crystal  space group  case  functional  remark  result  experiment
HgSe3  C2, monoclinic  temperature: 600, bands: hse06, carriers: electrons, doping: 19  strained cells' levels (r2SCAN, without spin-orbit coupling)  -  CBM deformation potential E_def 1.0 eV  -
CaTiO3  Pbcm, orthorhombic  -  r2SCAN  -  electronic dielectric constant 5.36; frequency of the softest optical mode at the Brillouin-zone center 51 1/cm; maximum phonon frequency ω_max at Γ (with NAC) 827 1/cm; average frequency of the IR-active modes 72 1/cm  CaTiO3 (Pnma): electronic permittivity 6 (square of refractive index)
LaYMgSiO6  P2_1, monoclinic  -  HSE06  -  magnetization M 0.00 μB per atom  -
(001)-oriented Ag2Ge2Sb2Se5S surface  Pc, monoclinic  -  r2SCAN  perhaps lowered by a distortion  γ_surf 0.21 J/m2  -
PbLaCoRuO6  Pc, monoclinic  -  r2SCAN  -  site magnetic moment (max.) 2.57 Bohr magnetons; magnetization 0.00 T; ferromagnetic stabilization energy relative to the lowest competing magnetic order -11 meV per magnetic atom  -
NaCl-type YS  -  -  r2SCAN  -  shear modulus 49 GPa; elastic modulus 126 GPa  shear modulus 48.9 GPa (from the elastic constants, on a single crystal), Young's modulus 125.5 GPa (single crystal, isotropic average of ultrasonic single-crystal elastic constants)
Si8BC8P  P3m1  -  Boltzmann equation in r2SCAN+rVV10  -  wave-like tunneling fraction of the lattice thermal conductivity at 300 K from the Boltzmann transport equation with r2SCAN 0.75 %; mean relative phonon linewidth at 300 K (BTE, r2SCAN) 0.14 %  -
SrCaTa3NbSi8O28  P1, triclinic  -  r2SCAN  -  calculated energy gap 4.05 eV  -
KTe2  Immm, orthorhombic  -  r2SCAN, for the best-conducting or the mean polarisation  -  lowest plasmon energy ħω_p (highest-conductivity or averaged polarization) 4.36 eV  -
NaInSb2  P-42_1m, tetragonal  temperature: 600, bands: hse06, carriers: holes, doping: 19  phonons at Γ and the response to a field (r2SCAN+rVV10)  -  relative permittivity εr (static, AMSET input) 17.8; effective polar optical phonon energy ħω_po 15 meV  -
GdAu3O6  P-3, trigonal  -  HSE06  the magnetic order is undecided  site magnetic moment (max.) 6.90 Bohr magnetons; magnetization 0.60 T; ferromagnetic stabilization energy relative to the lowest competing magnetic order 0.0 meV per magnetic atom  -
Cu2Be7SnTe10  P-42_1m, tetragonal  -  r2SCAN  -  bulk elastic modulus 57 GPa  -
AgZn2ScO4  P-3m1, trigonal  temperature: 300  Boltzmann equation in PET-MAD, on a structure that the potential relaxed and DFT didn't  -  relative coherence contribution to the lattice thermal conductivity at 300 K (BTE, machine-learned potential) 1.06 %; 4ph share of the total scattering rate of heat-carrying phonons at 300 K (phonon BTE with an ML potential) 11.6 %; Λ50 at 300 K (phonon BTE, MLIP) 45.0 nm; lattice contribution to the a-axis thermal conductivity at 300 K (MLFF + BTE) 20.59 W/m-K; lattice thermal conductivity κb at 300 K from BTE calculations with an ML potential 20.59 W/m-K; phonon thermal conductivity along the c axis at 300 K from the BTE with an ML potential 10.88 W/m-K  -
(013)-oriented Cs2Au3 surface  Immm, orthorhombic  -  r2SCAN  -  γ_surf 0.34 J/m2  -
Ta2Zn3Al14Si  P4/mmm, tetragonal  -  r2SCAN, from the optical spectrum  -  free-carrier plasma frequency ωp 6.13 eV  -
Se3S  P3_121, trigonal  -  HSE06  -  calculated smallest direct gap 2.13 eV  -